First-principles data

Crystal	Space group	Case	Functional	Result	experiment
C1 Hf1 N1 V1	#160	same cell size and shape as TiHfCN	PBE	density of states within about 0.2 eV of the Fermi level 0.509 states/eV per atom; mean Fermi velocity 3.612 10⁵ m/s	-
β-cristobalite SiO2	#122	+1.5% equibiaxial strain in (001)	PBE	lattice constant a 5.117 Å; lattice constant c 7.345 Å; density 2.075 g/cm³; mean distance to the nearest neighbour 1.625 Å; shortest distance from Si to its first shell of neighbours 1.625 Å; longest distance from Si to its first shell of neighbours 1.625 Å	unstrained SiO2 (amorphous, fused silica): density = 2.21 g/cm³ (298 K); unstrained SiO2 (β-cristobalite, I-42d): a = 5.07, c = 7.17 Å
AlB4N4P	R3m	-	r²SCAN	density of states within about 0.2 eV of the Fermi level 0.034 states/eV per atom	-
GaTaC2	P63mc	-	HSE06	calculated band gap 1.2 eV	-
Mg1 N2 Si1	#160	-	PBEsol	bulk modulus 159 GPa	Mg1 N2 Si1 (Pna21): bulk modulus = 184 GPa (powder)
Al4 Ca1 Pb1 S8	#89	-	PBE	density 3.151 g/cm³; mean distance to the nearest neighbour 2.388 Å; lattice constant a 7.363 Å; lattice constant c 5.946 Å; mean distance from the S site to its 2 nearest neighbours 2.276 Å	-
I2 Si1 Te1	#12	-	LDA	calculated band gap 0.0 eV	-
Ge2 N4 Sn1	#6	-2.25% uniaxial strain parallel to [100]	MACE-MPA-0 (machine-learned potential)	volume 14 Å³/atom	-